First-principles data

* orthorhombic SrBa₂SiCl₂ (space group Immm): DFT (r2SCAN) a-axis lattice constant 4.804 Å, cell length b 6.361 Å, c 13.60 Å, theoretical density 3.686 g/cm^3, avg. NN distance rNN 3.180 Å, average distance from Ba to its 6 nearest neighbors 3.295 Å
* orthorhombic Ta₃TiC₄ (tantalum titanium carbide) (space group Pmmm): DFT (r2SCAN) a-axis lattice constant 3.133 Å, cell length b 4.436 Å, c 6.265 Å, theoretical density 12.18 g/cm^3, avg. NN distance rNN 2.204 Å
* WAs2 (space group C2/m), +1% biaxial strain in the (001) plane: DFT (r2SCAN) a-axis lattice constant 9.162 Å, cell length b 3.382 Å, c 7.685 Å, theoretical density 10.71 g/cm^3, avg. NN distance rNN 2.557 Å, shortest As–neighbor distance in the first coordination shell 2.457 Å [expt.: WAs2 (C2/m): a = 9.085, b = 3.318, c = 7.69 Å (powder, X-ray diffraction, on the paper's own axes)]
* half-Heusler SnPdHf (space group F-43m): DFT (r2SCAN) a-axis lattice constant 6.318 Å, theoretical density 10.63 g/cm^3, avg. NN distance rNN 2.736 Å, shortest Sn–neighbor distance in the first coordination shell 2.736 Å, largest Sn–ligand distance in the first coordination shell 2.736 Å [expt.: a = 6.299 Å (diffraction)]